Calculated properties

| Compound | Symmetry | Theory | Remark | Computed band gap [eV] | observed |
|---|---|---|---|---|---|
| tetragonal ordered Rb0.2Li0.8F | I-4 | r²SCAN0 | - | 10.38 | - |
| rhombohedral K2AgI | R-3m | HSE06 | - | 1.80 | - |
| Bi3O3(OH)S | P21/m | r²SCAN+rVV10 | - | 1.34 | - |
| NaCu3Se2 | R3m | HSE06 | - | 0.18 | - |
| RuO2F | C2/c | r2SCAN | - | 0.00 | - |
| monoclinic Sn2OF5 | C2/m | HSE06 | - | 3.32 | - |
| tetragonal Mg2MnRuGe2 | P4/nmm | r2SCAN | - | 0.00 | - |
| monoclinic CsRb2BiF6 | P21 | HSE06 | - | 6.42 | - |
| tetragonal ordered Cd0.5Zn0.5Se2C2N2 | I-4 | HSE06 | - | 4.20 | - |
| LuOCl | P4/nmm | G0W0 with spin-orbit coupling | - | 7.09 | - |
| KOH | P4/nmm | r2SCAN | - | 4.65 | - |
| cubic Cs2NaEuF6 | Fm-3m | HSE06 | - | 5.21 | - |
| rock-salt silver chloride | - | DD-RSH-CAM with spin-orbit coupling | - | 3.53 | band gap 3.0 eV |
| orthorhombic CaCdHf2O6 | Pmn21 | r²SCANh | - | 4.82 | - |
| trigonal Zr2TiS6 | P-31m | r²SCAN+rVV10 | - | 0.79 | - |
| trigonal TlInP2S6 | P-31c | HSE06 | - | 1.72 | - |
| HfRe2 | Fd-3m | r2SCAN | - | 0.00 | HfRe2 (C14, P63/mmc): band gap 0 eV (a metal, no gap) |
| hexagonal ordered Rb0.5K0.5VH3 | P-6m2 | r²SCANh | - | 3.34 | - |
| NaCl-type praseodymium arsenide | - | PBE | 4f levels left out | 0.00 | - |
| Sr2NiN2 | I4/mmm | HSE06 | - | 2.55 | - |
| tetragonal Ac2NiCoO6 | P4/mmm | r²SCAN+U | - | 0.00 | - |
| rhombohedral Mn5O8 | R-3m | r²SCAN+U | - | 0.69 | - |
| hexagonal TiTaGaC | P63mc | PBE | - | 0.00 | - |
| monoclinic zinc pyroarsenate | C2/m | r2SCAN | - | 2.81 | - |
| tetragonal Tl2PbCdTe4 | I-42m | HSE06 | - | 0.00 | - |
| LiMnS2 | I41/amd | r2SCAN | - | 0.41 | - |
| CsIO3 | R3m | HSE06 | - | 4.11 | band gap 4.2 eV (powder) |
| Tl3GaF6 | R-3 | r²SCAN+rVV10 | - | 4.05 | - |
| rhombohedral ZnCr2TiO6 | R3 | r²SCAN+U | - | 2.53 | - |
| trigonal RbGdMnF6 | P-3 | PBE | - | 1.95 | - |
| rhombohedral silicon pyrophosphate | R-3 | HSE06 | - | 8.19 | - |
| Sc2W3O12 | R3 | r2SCAN | - | 4.37 | - |